At the WC level, tetragonal TaSrO3 (I4/mcm) (uniaxial strain ε = +1% along [110]) shows an electronic density of states near the Fermi level (within about 0.2 eV) of 0.243 states/eV per atom. At the r²SCAN-L level, Ti2Mo3 (R-3m) shows a calculated bandgap of 0.00 eV. At the HSE level, rhombohedral Ga4NiCo2Y (R-3m) shows a bulk elastic modulus of 120 GPa. According to HSE, Pb3Sc4O9 (R3) has an electron effective mass m* of 0.43 m_0. At the HSE level, C24H56BiI9N4 (P-1) shows a unit-cell edge length b of 10.65 Å, a ρ_calc of 2.231 g/cm3, a mean NN distance of 1.272 Å, a shortest bond length from C to its first coordination sphere of 1.089 Å and a longest center-to-vertex distance in the C coordination polyhedron of 1.098 Å. As measured, it has a = 8.535, b = 10.204, c = 14.076 Å (290 K, X-ray diffraction, on the paper's own axes). At the DFT-LDA level, Mn2InGa (P4/mmm) shows an orbital moment of the most magnetic element of 0.035 Bohr magnetons. According to DFT-LDA, monoclinic Zn2HgCdMg4Se8 (Pm) (remark: doubtful: it includes the strain energy of another functional's geometry) has a formation energy of -0.83 eV per atom. According to r²SCAN, LaSeO (Cmce) (on the lattice of LaSO) has a mean NN distance of 2.363 Å and an average Se-site bond length (first coordination sphere) of 2.359 Å.